DFT results

Ir4Mn (C2/m, no. 12), 4 GPa by rMS-RPBEl → near-Fermi-level density of states (DOS, window half-width ≈ 0.4 eV) 0.827 states/eV per atom, maximum atom-resolved spin moment 2.995 μ_B
FeCo4Pt (P6/mmm) by HSE06 → near-Fermi-level density of states (DOS, window half-width ≈ 0.2 eV) 0.385 states/eV per atom, spin polarization P close to the Fermi level -45.98 %, maximum atom-resolved spin moment 3.292 μ_B
Fe5SiSn2 (Cmmm, no. 65) by AM05 (remark: not the ground state) → near-Fermi-level density of states (DOS, window half-width ≈ 0.4 eV) 1.087 states/eV per atom, spin polarization P close to the Fermi level 10.84 %, maximum atom-resolved spin moment 2.607 μ_B
HfMo5 (Cmmm, no. 65) by HSEsol+SOC → atomic volume 15.8 Å³/atom
BaCaSbBr (R-3m) by PBEsol → εs 11.1
Cl6CsTaTl (P3m1, no. 156), (0001)-plane biaxial strain: +3%, cell clamped out of plane by r2SCAN-L → near-Fermi-level density of states (DOS, window half-width ≈ 0.2 eV) 1.218 states/eV per atom, E_strained − E_unstrained 4.677 meV per atom, mean in-plane normal stress in the tension-positive convention 1.140 GPa
RuIrCo (P3m1), at 12 GPa by LAK → net magnetization 0.75 Bohr magnetons per atom
Cd5Sc4Zr (P4/mmm, no. 123) by HSE06 → lowest optical-branch frequency at the BZ center (negative for an imaginary mode) 57.57 1/cm
S3SeW2 (R3m, no. 160), biaxially strained by -2.4% in the (0001) plane by DD-r2SCANH+SOC → computed Eg (direct) 2.281 eV
LiO8Sb3 (C2/m, no. 12) by PBEsol → atomic volume 13.2 Å³/atom; vs experiment: LiO8Sb3 (P21/c): volume = 11.20 Å³/atom (diffraction)
C22H12O4 (P-1, no. 2) by r2SCAN+D3(BJ) → mass density 1.527 g cm⁻³, average nearest-neighbor distance 1.190 Å, unit-cell edge length a 5.932 Å, lattice parameter b 7.510 Å, cell parameter along the c axis 16.78 Å, average distance from the O site to its 2 nearest neighbors 1.375 Å
Ga4InNaSe8 (P-42m, no. 111) by TASK → computed Eg (direct) 2.142 eV
NbTiZn4 (F-43m, no. 216) by PET-OMat-S (machine-learned potential) → ΔHf -0.15 eV atom⁻¹
CaHfO6Pb2 (P4mm, no. 99) by HSE06 → computed Eg (direct) 3.107 eV
SbO2 (I41/amd) by LDA → near-Fermi-level density of states (DOS, window half-width ≈ 0.2 eV) 0.244 states/eV per atom
Ag2Cd3Zn (Cmmm, no. 65) by PBEsol → near-Fermi-level density of states (DOS, window half-width ≈ 0.4 eV) 0.248 states/eV per atom
As2Br2SeTe (Pm, no. 6) by r2SCAN+rVV10 → directionally averaged hole effective mass (harmonic mean) 1.138 m_0
F8Ga2Pd (C2/m, no. 12), 4 GPa by SCAN0 → computed Eg 3.96 eV
Al4CoRh (Cmmm, no. 65) by PET-OMat-S (machine-learned potential) → ΔHf -0.57 eV atom⁻¹
AsBa2BiPb (Cmc2_1, no. 36) by EV93 (remark: doubtful: the gap is so narrow that the bands may be inverted) → effective mass of electrons 1.26 m_0
InKS2 (Pccn, no. 56), in the unit cell of AgInS2 by HSE06 (remark: doubtful: a control may not isolate what it is meant to, or may not be quite as described) → computed Eg (direct) 2.573 eV, median ħω of optical transitions 6.853 eV
C12H16NiO2S8 (P-1, no. 2), 4 GPa by r²SCAN → directionally averaged hole effective mass (harmonic mean) 1.193 m_0
Ga (Pa-3, no. 205) by LDA → computed Eg 0.00 eV; vs experiment: Ga (Cmce): band gap = 0 eV (a metal, no gap)
UCd (P4/mmm) by PBEsol+SOC → near-Fermi-level density of states (DOS, window half-width ≈ 0.2 eV) 1.969 states/eV per atom, maximum atom-resolved spin moment 1.296 μ_B, largest single-atom μ_orb (magnitude) 0.387 μ_B
CHfInNb (P-3m1, no. 164) by PBEsol → stiffness matrix element C33 272.9 GPa, stiffness matrix element C44 102.7 GPa, Hill-averaged Poisson ratio 0.224, longitudinal wave velocity of the polycrystalline aggregate 5.412 km/s, transverse sound velocity vt of the polycrystalline aggregate 3.228 km/s, Debye temperature from elastic constants 419.5 K
CSc2 (P-3m1, no. 164), biaxially strained by -2.25% in the (0001) plane by WC → near-Fermi-level density of states (DOS, window half-width ≈ 0.2 eV) 0.843 states/eV per atom, avg. Fermi velocity vF 2.164 10⁵ m/s
Mn3ZnGe2 (P6/mmm), on the lattice of Mn3SnGe2 by r²SCAN → net magnetization 1.40 Bohr magnetons per atom
AsC2Cl4N3 (Cmcm, no. 63), in the unit cell of C2Cl4N3P by HISS → computed Eg (direct) 4.787 eV
BiY (Pm-3m, no. 221) by PET-OMat-S (machine-learned potential) → ΔHf -0.61 eV atom⁻¹; vs experiment: BiY (NaCl type, Fm-3m): formation enthalpy = -44 kcal/mol
Cu2O4Y (I4_1/a, no. 88) by vdW-DF2 (remark: doubtful: it includes the strain energy of another functional's geometry) → ΔHf -1.97 eV atom⁻¹
Br6ClCu3I2 (C2/m, no. 12) by r²SCAN → mass density 4.812 g cm⁻³, average nearest-neighbor distance 2.534 Å, unit-cell edge length a 7.414 Å, lattice parameter b 11.15 Å, cell parameter along the c axis 8.809 Å, lattice angle β of the conventional cell 114.6 °
Br3Cl3Ti2 (Amm2, no. 38) by rev-vdW-DF2 → ΔHf -1.66 eV atom⁻¹